Computed values

When Mg2HgCdSe4 (P3m1) is calculated with r2SCAN, the V/N is 27.7 Å^3/atom.
We ran r2SCAN+D3(BJ) on C₅H₅N₃O (#2) and found that its V/N is 9.3 Å^3/atom. Experiment gives C5H5N3O (P-1) a volume of 9.55 Å³/atom (10 K, diffraction).
We ran MACE-MPA-0+D3(BJ) (machine-learned potential) on ScAgHfSe4 (Imma) and found that its lowest zone-centre optic mode frequency (negative when imaginary) is 40.96 cm⁻¹.
We ran PET-OMat-S (machine-learned potential) on Hg₃Zn₂Te₅ (#8) and found that its V/N is 33.8 Å^3/atom.
We ran PET-OMat-S (machine-learned potential) on VNbO₄ (#115) and found that its lowest zone-centre optic mode frequency (negative when imaginary) is -65.52 cm⁻¹.
When Al₄BP₅ (#160) is calculated with r2SCAN, the theoretical electronic band gap is 1.38 eV.
When C₆H₄N₂Se (#14) (1.5 GPa) is calculated with r2SCAN+D3(BJ), the a-axis length is 7.462 Å, the unit-cell edge length b is 7.313 Å, the c-axis lattice parameter is 10.86 Å, the crystal density is 2.165 g/cm³, the ⟨d_NN⟩ is 1.195 Å and the d_min(C–first shell) is 1.080 Å.
When Y6CP2S3 (C2/m) is calculated with SG4, the density of electronic states g(E) within roughly 0.4 eV on either side of the Fermi level is 0.245 states/eV per atom.
When C24H12 (P21/c) is calculated with HSE06+D3, the theoretical E_g (direct) is 3.264 eV. As measured, C24H12 (P21/c) has an optical gap of 2.8 eV (film, 100 nm, electron energy-loss spectroscopy).
When Ag₂GeS₂Te (#36) is calculated with r2SCAN+rVV10, the theoretical electronic band gap is 0.81 eV.
We ran HSE12 on lanthanum bromide (LaBr₃) (#148) and found that its theoretical E_g (direct) is 5.830 eV and its harmonic average of the effective mass of holes over crystal directions is 1.530 m_e. In the lab, LaBr3 (P63/m) shows a band gap of 5.9 eV.
When C₅F₃BrOS (#14) is calculated with mTASK, the theoretical electronic band gap is 4.03 eV.
We ran HSE06+D3 on skippenite (Bi₂Se₂Te) (+2.4% [0001] uniaxial strain) and found that its a-axis length is 4.205 Å, its c-axis lattice parameter is 30.85 Å, its crystal density is 7.420 g/cm³, its ⟨d_NN⟩ is 2.928 Å, its d_min(Bi–first shell) is 2.853 Å and its largest Bi–ligand distance in the first coordination shell is 3.226 Å. Measurements on unstrained Bi2Se2Te (skippenite, R-3m) find a density of 7.94 g/cm³ (calculated from X-ray cell). Measurements on unstrained Bi2Se2Te (tetradymite type, R-3m) find a = 4.218, c = 29.24 Å.
When C₁₆H₂₂Br₆F₂N₂Si (#2) is calculated with LDA, the electron band mass is 2.42 m_e.
We ran PBEsol+DMFT on FeIrNiGa (#216) and found that its max. long-lived d moment (PM state) is 2.686 μ_B and its maximum instantaneous local moment of a d shell is 2.864 μ_B.
When FeInO₄ (#109) (same cell size and shape as FeAlO₄) is calculated with r2SCAN, the magnetic moment per atom is 0.00 Bohr magnetons per atom.